How well do first-principles methods describe DyFe4Si2 (P42/mnm)?

Lattice constant c. In the lab it is 3.78 Å (single crystal, single-crystal X-ray diffraction). Calculations give 3.706 Å with DFT-PBEsol.

Lattice constant a. Experiment gives 7.169 Å (single crystal, single-crystal X-ray diffraction). Calculations give 6.953 Å with DFT-PBEsol.